DFT results

PBEsol predicts that YbMg(CO3)2 in R-3 (compare: mixture) has a V0 (PBEsol) of 10.69 Å^3/atom and a PBEsol formation energy of -2.174 eV atom⁻¹. r²SCAN+rVV10 predicts that PbIn2Zr2S4 in P-3m1 has a net magnetization of 0.00 μB/atom. anisotropic Eliashberg theory in PBEsol gives AlB2-type TiB2 in P6/mmm a critical temperature within the anisotropic Migdal–Eliashberg formalism of 0.0 K. r²SCAN gives Sr2AgReO6 in P21/c a density of 6.71 g/cm³, a ΔE vs. competing phases of 23 meV per atom and a cohesive energy Ec of 5.32 eV atom⁻¹. r²SCAN gives VW4 in I4/m a V/N of 15.3 Å^3/atom. r²SCAN+rVV10 gives Li6Ba2Au in P4mm an E_form of -0.14 eV atom⁻¹. Boltzmann equation in r²SCAN gives LiGaF3 in P-1 (temperature: 300) a directionally averaged lattice contribution to the thermal conductivity at 300 K (DFT, r2SCAN) of 2.22 W/mK. r²SCAN gives Na4Cr2O8·3H2O in Fdd2 a hydrostatic piezoelectric coefficient dh of 2.2 pC/N, a minimum principal piezoelectric strain coefficient for a field along the polar axis of -0.5 pC/N, a maximum shear-mode piezoelectric charge coefficient of 7.1 pC/N and a k²_max (thickness-shear mode) of 1.5 %. PBEsol, at 300 K with vibrations predicts that ScZrN2 in R-3m has a finite-temperature volume V at 300 K (DFT-PBEsol, vibrations included) of 11.57 Å^3/atom. r²SCAN+rVV10 predicts that HgNbS2 in Pmc21 has a spectral width of the transparent region above the lowest plasmon frequency of 0.00 eV, a width of the photon-energy range with indefinite permittivity of 0.63 eV, a CIELAB chroma C*ab of 13, a lightness index L* of 59, a CIELAB a* of -3 and a b* color value (+ yellow, − blue) of -13. r²SCAN predicts that SnWO3F2 in P1 has a theoretical band gap Eg of 2.67 eV. r²SCAN+rVV10 gives Na3NXe in Pm-3m a V/N of 23.1 Å^3/atom. PBE predicts that Rb2SnTe5 in I4/mcm has a density of 4.92 g/cm³, a ΔE vs. competing phases of 3 meV per atom and a cohesive energy Ec of 2.64 eV atom⁻¹. Measurements on Rb2SnTe5 (tetragonal) find a density of 5.31 g/cm³ (X-ray density). r²SCAN gives TcPtB in R-3m a density of 14.04 g/cm³, a ΔE vs. competing phases of 46 meV per atom, a cohesive energy Ec of 6.35 eV atom⁻¹ and an electronic DOS g(EF) of 0.77 per eV per atom. r²SCAN gives TiPdCu4 in F-43m an E_form of -0.21 eV atom⁻¹. PBE, static, by perturbation theory gives ZnAlPS in R3m a zero-frequency second-order non-linear optical coefficient d of the powder of 17.44 pm/V and a largest zero-frequency second-harmonic coefficient d for co-polarized fields of 24.62 pm/V. HSE06 gives Li3BiBrCl5 in P1 a theoretical Eg^dir of 4.89 eV. r²SCAN gives Sb2SiO5 in C2/c a V/N of 17.3 Å^3/atom. vdW-DF3-opt2 gives ScOCl in Pmmn an E_form of -3.19 eV atom⁻¹. As measured, it has a formation enthalpy of -957.3 kJ/mol (298 K). r²SCAN, from the optical spectrum predicts that Ta22Cd5C22 in I4/mmm has a Drude plasma frequency of 6.22 eV. r²SCAN predicts that Ti2Be3Zn in R-3m has a V/N of 12.0 Å^3/atom. r²SCAN+U predicts that layered Li2MnO3 in C2/m (remark: the magnetic order is undecided) has a maximum atomic magnetic moment μ_max of 2.61 μ_B, a net magnetization of 0.00 T and an E(lowest non-FM order) − E(FM) of 0.0 meV per magnetic atom. Measurements on Li2MnO3 (C2/m) find an ordered moment of 2.296 μB (single crystal, for Mn, 10 K, single-crystal neutron diffraction). G0W0 with spin-orbit coupling gives Cs2Sn2O3 in I213 a theoretical band gap Eg of 2.81 eV. Boltzmann equation in PET-OMAD (on a structure that the potential relaxed and DFT didn't) predicts that K2CuP in Cmcm (temperature: 300) has a direction-averaged lattice thermal conductivity at 300 K from the phonon BTE with a machine-learning interatomic potential of 1.70 W/mK, a maximum directional lattice thermal conductivity κ_lat at T = 300 K (BTE with MLIP force constants) of 1.80 W/mK, a lattice contribution to the thermal conductivity at 300 K, minimized over direction (Boltzmann equation, ML interatomic potential) of 1.50 W/mK, a max-to-min anisotropy ratio of the phonon thermal conductivity at 300 K from BTE calculations with a machine-learned force field of 1.26, an average lattice thermal conductivity without isotope scattering at 300 K from the Boltzmann transport equation with a machine-learned interatomic potential of 1.70 W/mK and a MLIP-BTE average phonon linewidth normalized by frequency at 300 K of 3.8 %. DD-RSH-CAM with spin-orbit coupling predicts that AlSbO4 in Cmmm has a theoretical smallest vertical gap relative to the band gap Eg, both from DD-RSH-CAM of 0.00 eV. r²SCAN+rVV10 predicts that Cu2MoS4 in P-42m has a theoretical Eg^dir of 1.57 eV. HSE06 gives Lu4O5S in P-3m1 a theoretical band gap Eg of 4.38 eV. r²SCAN, of the electrons alone, at long wavelengths gives CsNbB2O6 in Pmn21 an optical index n of 1.799 and a refractive index anisotropy (Δn) of 0.074. PBEsol, quasi-harmonic to first order predicts that LaRhGeSi in Cmcm has an αL (directional mean, 300 K, PBEsol) of 8.9 ppm/K, an average αL (PBEsol, 300–1000 K) of 9.4 ppm/K and a PBEsol Grüneisen parameter γ at 300 K of 1.51. optB86b-vdW predicts that ordered Mg0.5Cd0.5Cl2 in R-3m has a net magnetization of 0.00 μB/atom. PBEsol gives Ga6S7 in P3m1 an E_form of -0.65 eV atom⁻¹. an independent-particle absorption spectrum (r²SCAN, shifted to HSE06's gap) gives Na2AuAs in Cmcm a threshold energy hν for an absorption coefficient of 1 per micron of 1.04 eV, an ion-clamped dielectric constant within the independent-particle approximation (IPA) of 12.32, an independent-particle birefringence Δn in the long-wavelength limit of 1.622, a static refractive index in the independent-particle approximation of 3.51, a polarization anisotropy of the absorption onset of 0.60 eV and a theoretical optical absorption edge minus bandgap of 0.24 eV.